r²SCAN+rVV10 gives Ba1 In2 Se4 [P4/nbm] a magnetization M of 0.00 μB per atom.
HSE06+D3 gives CsTaSBr4 [C2] a calculated band-gap energy of 3.02 eV.
r2SCAN predicts that Cu2 S5 Sr2 Zr1 [C2/m] has a magnetization M of 0.00 μB per atom.
r2SCAN predicts that a neutral Al vacancy defect in Al6 Ge5 [R-3c] (Al-rich limit) has an energy of formation of 1.53 eV.
r2SCAN predicts that tricalcium silicate [I4/mcm] has a r2SCAN high-frequency relative permittivity of 3.34.
the study of a defect (r²SCAN+rVV10, against HSE06's band edges, with one trapped carrier's self-interaction removed) gives a Li vacancy defect in Li4 N6 Si2 Sr3 [C2/m] a defect formation energy for a midgap Fermi level, minimized over the allowed atomic chemical potentials of 0.54 eV.
r2SCAN predicts that Ga1 Ir2 Y2 [Immm] has a formation energy per atom of -0.94 eV atom⁻¹.
r2SCAN predicts that tritin tetroxide [P4_2/mbc] has a magnetization M of 0.00 μB per atom.
r2SCAN predicts that the H interstitial in C2 Ta1 Ti2 [C2/c] has a binding energy of a single interstitial H atom of 0.67 eV, an effective volume of one added hydrogen atom of 0.2 Å3 and a net spin moment change of the simulation cell after inserting one hydrogen atom of 0.00 μB.
r2SCAN predicts that the (102) surface of Ba6RhPt2 [Pnnm] has a surface energy σ of 0.48 J/m².
r2SCAN predicts that the L12 Cu3Au(1 1 1) surface has a surface energy σ of 1.33 J/m².
r²SCAN+rVV10 predicts that the Cr1 Li4 O5(1 1 -1) surface [P-1] has a semilocal ionisation potential IP = E_vac − EV of 5.89 eV and an EA (semi-local DFT) of 4.50 eV.
HSE06 predicts that Ca5MgO6 [C2/m] has a calculated Eg (direct) of 6.02 eV.
r2SCAN gives La18Mn8SiSb36 [C2] a largest atomic magnetic moment of 4.11 μB, a magnetisation μ0M of 0.00 T, an absolute value of the spin polarization at EF of 0.00 % and a ferromagnetic stabilization energy relative to the lowest competing magnetic order of -27 meV per magnetic atom.
r2SCAN gives Pr1 Rh2 Zn4 [P4_2/mnm] an elastic shear modulus of 26 GPa and a tensile modulus of 73 GPa.
the study of doping limits (r²SCAN, against HSE06's band edges) gives Ge1 N4 Si1 Zn2 [P2_1] an E_CBM − E_pin for n-type doping of 0.56 eV, a p-type Fermi-level pinning energy above the valence-band maximum of 1.46 eV and a larger of the n-type and p-type doping limits of 1.46 eV.
r2SCAN predicts that double perovskite Ba2YSbO6 has a formation energy per atom of -2.95 eV atom⁻¹.
r2SCAN gives Mo4 N3 [C2/m] a calculated band-gap energy of 0.00 eV.
r2SCAN gives the Co5 Fe2 Sn1(0 3 1) surface [Pbam] a surface energy σ of 1.82 J/m².
r2SCAN predicts that O3 Sn1 Zr1 [R-3] has a magnetization M of 0.00 μB per atom.
r2SCAN gives Cd2 Pd5 Tl1 [I4/mmm] a magnetization M of 0.00 μB per atom.
r²SCAN+rVV10 predicts that Sb2 Se2 Te1 [R-3m] (spin-paired calculation) has a mass density of 6.04 g/cm^3 and a cohesion energy of 2.93 eV atom⁻¹.
r2SCAN predicts that interstitial Na in Gd3AlO6 [Cmc21] has an effective volume of one added sodium atom of 12.8 Å3 and a net spin moment change of the simulation cell after inserting one sodium atom of -0.72 μB.
r2SCAN gives Hf12Sn3NbO32 [P1] (remark: the magnetic order is undecided) a magnetization M of 0.02 μB per atom.
r²SCAN+rVV10 gives Ca2Sb [I4/mmm] an atomic volume of 31.2 Å3/atom. As measured, Ca2Sb (I4mm) has a volume of 30.04 Å³/atom (diffraction).
r2SCAN predicts that the (013) surface of Y3Cu11 [Immm] has an electron work function of 3.39 eV.
r2SCAN predicts that Ni4 Sn1 Zr1 [F-43m] (spin-paired calculation) has a formation energy per atom of -0.35 eV atom⁻¹.
r²SCAN+U+rVV10 gives LiTiVO4 [Imma] an atomic volume of 10.4 Å3/atom.
r2SCAN predicts that Be4 Hf1 Mo1 [F-43m] has a calculated band-gap energy of 0.00 eV.
r2SCAN gives Co1 Er1 Si2 [Cmcm] a mass density of 7.45 g/cm^3, a ΔE vs. competing phases of 2 meV/atom and a density of states at the Fermi energy of 0.43 per eV per atom.
r2SCAN predicts that silicon dicarbodiimide [Pn-3m] has a formation energy per atom of -0.21 eV atom⁻¹.
r²SCAN+D4 predicts that selenium hexafluoride [R-3] has a magnetization M of 0.00 μB per atom.